We ran GGA-PBE on C8Si7Ta (P3m1) and found that its electronic density of states near the Fermi level (within about 0.4 eV) is 0.166 states/eV per atom.
When AlSSeTl (R3m) is calculated with GGA-PBEsol, the lowest q = 0 optical phonon frequency ν_opt (minus sign if imaginary) is 44.93 1/cm.
We ran GGA-PBEsol on ordered Hf0.75Ti0.25N (Pm-3m) and found that its bulk modulus is 292 GPa.
We ran MACE-MPA-0 (machine-learned potential) on LaGdCuO4 (I4mm) and found that its C44 is 35.50 GPa.
We ran PET-OMat-S+D3(BJ) (machine-learned potential) on InGa2Al3As6 (Pm) and found that its enthalpy of formation is -0.32 eV/atom.
When AlCu3Ga2O6 (C2/m) is calculated with LDA, the electron effective mass is 0.52 m₀.
When TaTi2C2Si (P-6m2) (+0.8% uniaxial strain along [11-20]) is calculated with r²SCAN, the cell volume per atom is 12.3 Å³/atom.
When ilmenite-type manganese metastannate (R-3) (-1.5% biaxial strain in the (0001) plane) is calculated with r²SCAN, the net magnetization is 0.00 Bohr magnetons per atom.
When CuBr (P63mc) (on the lattice of CuCl) is calculated with PET-OMAD-S (machine-learned potential), the lowest q = 0 optical phonon frequency ν_opt (minus sign if imaginary) is -33.82 1/cm.
We ran PET-OMat-S (machine-learned potential) on Ge2PdSrZn (I-4m2) (-1.5% uniaxial strain along [100]) and found that its cell volume per atom is 20.2 Å³/atom.
When niobium dioxide (NbO2) (R3m) (at 8 GPa) is calculated with optB88-vdW, the electronic density of states near the Fermi level (within about 0.2 eV) is 0.767 states/eV per atom and the average vF is 2.281 10⁵ m/s.
We ran GGA-PBEsol on CsRb3Se6 (Cm) and found that its length of lattice vector a is 11.03 Å, its b lattice parameter is 7.696 Å, its unit cell dimension c is 7.810 Å, its volumetric mass density is 4.324 g/cm3, its average nearest-neighbour interatomic distance is 2.818 Å and its interaxial angle β in the conventional cell is 90.71 deg.
When NaMgAs (P4/nmm) (at 2 GPa) is calculated with GGA-PBEsol, the length of lattice vector a is 4.302 Å, the unit cell dimension c is 7.003 Å, the volumetric mass density is 3.132 g/cm3, the average nearest-neighbour interatomic distance is 2.733 Å, the shortest Na–neighbor distance in the first coordination shell is 2.889 Å and the longest Na bond length in the first coordination shell is 3.581 Å. Experiment gives NaMgAs (P4/nmm) at ambient pressure a = 4.422 Å.
When eta-AuSn4 (Ccce) is calculated with GGA-PBE (remark: doubtful: it includes the strain energy of another functional's geometry), the enthalpy of formation is -0.07 eV/atom. Experimentally, AuSn4 (phase not stated) has a formation enthalpy of -9.25 kcal/mol (298.15 K).
When Mn3Ni3Sn2 (Pm) is calculated with MACE-MPA-0 (machine-learned potential), the enthalpy of formation is -0.08 eV/atom.
When Co2CrSi (Fm-3m) is calculated with WC, the computed band gap is 0.00 eV.
We ran r²SCAN on tetragonal zirconium oxysulfide (P4/nmm) (-3% uniaxial strain along [110], other dimensions held) and found that its lowest q = 0 optical phonon frequency ν_opt (minus sign if imaginary) is 170.6 1/cm.
When LuNbO8Si2 (I-4m2) is calculated with GGA-PBEsol, the lowest q = 0 optical phonon frequency ν_opt (minus sign if imaginary) is 120.8 1/cm, the average high-frequency dielectric constant is 4.462, the n∞ (orientational average) is 2.112 and the optical birefringence (extraordinary minus ordinary) is 0.087.
We ran GGA-PBE on Na2OS (P31m) and found that its cell volume per atom is 18.0 Å³/atom.
When rock-salt lanthanum phosphide (Fm-3m) (+3.6% shear strain between [110] and [001]) is calculated with WC (remark: doubtful), the electronic density of states near the Fermi level (within about 0.2 eV) is 0.115 states/eV per atom.
We ran LDA on tetragonal zirconium trialuminide and found that its electronic density of states near the Fermi level (within about 0.2 eV) is 0.263 states/eV per atom.
When FeMg2Mo2O8 (Cmce) is calculated with PBE+U, the length of lattice vector a is 6.150 Å, the b lattice parameter is 11.76 Å and the unit cell dimension c is 8.878 Å.
We ran PBE+U on Al8Ni3O17Rb (R3m) and found that its net magnetization is 0.10 Bohr magnetons per atom.
When gallium nitride (GaN) (+1% biaxial strain in the (0001) plane, other dimensions held) is calculated with HSE06@PBE, the computed band gap is 3.06 eV. Experiment gives unstrained GaN (2H, P63mc) a band gap of 3.39 eV (300 K).